K2Ti6O13 [C2/m] by r2SCAN+rVV10 -> volume per atom 13.5 Å^3/atom
Cs2ThO3 [Immm] by r2SCAN+rVV10 -> ΔEf -2.63 eV atom⁻¹
Sb₂S₃ (antimony trisulfide) [C2] by HSE -> calculated minimum vertical gap between the valence and conduction bands 1.85 eV; vs expt.: Sb2S3 (Pnma): smallest direct gap = 1.72 eV (single crystal, direct, optical absorption)
inverse spinel nickel manganite [Imma] by PBE+U -> ΔEf -1.73 eV atom⁻¹
LuGeSe₃ [R3̄] by r2SCAN+rVV10 -> calculated Eg 1.63 eV
Hf₃Ni₃Sb₄ [I4̄3d] by GGA-PBE -> net magnetic moment μ 0.00 Bohr magnetons per atom
CaS·2H₂O [P4mm] by r2SCAN+rVV10 -> ΔEf -1.36 eV atom⁻¹
Mn₃Co₃Sb₂ [R3̄m] by r²SCAN -> max. atomic moment 3.97 Bohr magnetons, magnetization 1.34 T, modulus of the electron spin polarization P(EF) 5 %, energetic preference for ferromagnetism over the lowest-lying alternative ordering 9 meV per magnetic atom
Zn₃CrS₄ [I222] by r2SCAN+rVV10 -> volume per atom 19.6 Å^3/atom
Cs₂Cd₃Te₄ [Ibam] by r²SCAN -> net magnetic moment μ 0.00 Bohr magnetons per atom
RbTiF₄ [P4/mbm] by r2SCAN+U -> volume per atom 16.1 Å^3/atom
CsBe₂(BO₃)F₂ (CBBF) [R32] by HSE -> calculated minimum vertical gap between the valence and conduction bands 7.69 eV, crystal density 3.31 g/cc, decomposition energy (negative if stable) -34 meV/atom; vs expt.: optical gap = 8.23 eV (UV absorption edge)
KAuO [I4/mmm] by HSE -> calculated minimum vertical gap between the valence and conduction bands 3.04 eV
cubic perovskite BaVO₃ by GGA-PBE -> modulus of elasticity in shear 106.8 GPa, modulus of elasticity 265 GPa
K₂CoVCl₆ [R3̄] by r2SCAN+U -> ΔEf -1.69 eV atom⁻¹
BaZn₂Sb₂ [Pnma] by r2SCAN+rVV10 -> net magnetic moment μ 0.00 Bohr magnetons per atom
Ra₂ScNbO₆ [Pma2] by r²SCAN -> volume per atom 14.8 Å^3/atom
KInSn₂S₆ [C2/m] by G₀W₀@r2SCAN (with r2SCAN's spin-orbit coupling added) -> smallest direct bandgap in single-shot GW (G₀W₀) with spin–orbit effects 3.24 eV, calculated Eg,dir − Eg (G0W0+SOC) 0.17 eV
NaBC [P6₃/mmc] by r2SCAN+rVV10 -> volume per atom 9.4 Å^3/atom
CsFe₂F₇ [Pmma] by r2SCAN+U -> max. atomic moment 4.03 Bohr magnetons, magnetization 0.00 T, energetic preference for ferromagnetism over the lowest-lying alternative ordering -125 meV per magnetic atom
CsFeO₂ [P2₁2₁2₁] by r²SCAN -> crystal density 4.95 g/cc, cohesion energy 4.55 eV atom⁻¹
Cs₃W₂I₉ [R3m] by r2SCAN+rVV10 -> ΔEf -0.83 eV atom⁻¹
Na3Hg [Fm-3m] by GGA-PBE -> ΔEf -0.15 eV atom⁻¹; vs expt.: Na3Hg (phase not stated): formation enthalpy = -11 kcal/mol (298 K)
AgFeCl5 [P-1] by r2SCAN+rVV10 -> ΔEf -0.87 eV atom⁻¹
antiperovskite SrPt₃P by r²SCAN -> volume per atom 18.4 Å^3/atom
CoNi3Zn2Al2 [P4/mmm] by r²SCAN -> volume per atom 11.5 Å^3/atom
Ra₂AcSbO₆ [I4/m] by GGA-PBEsol -> ΔEf -2.58 eV atom⁻¹
Eu₃Pt₇B₂ [R3̄m] by r²SCAN -> ΔEf -0.93 eV atom⁻¹
Cs₂CrTiN₄ [F4̄3m] by derived from the RPA on formation and cohesion (on PBEsol's orbitals) -> random-phase approximation (RPA) formation energy E_f normalized per N atom -1.28 eV
La2AgAu2Al5 [Ibam] by r²SCAN -> net magnetic moment μ 0.00 Bohr magnetons per atom
Rh₃Te₃BrCl₂ [C2/m] by HSE -> calculated minimum vertical gap between the valence and conduction bands 1.64 eV
LiCoCl₃ [R3c] by r²SCAN -> ΔEf -1.40 eV atom⁻¹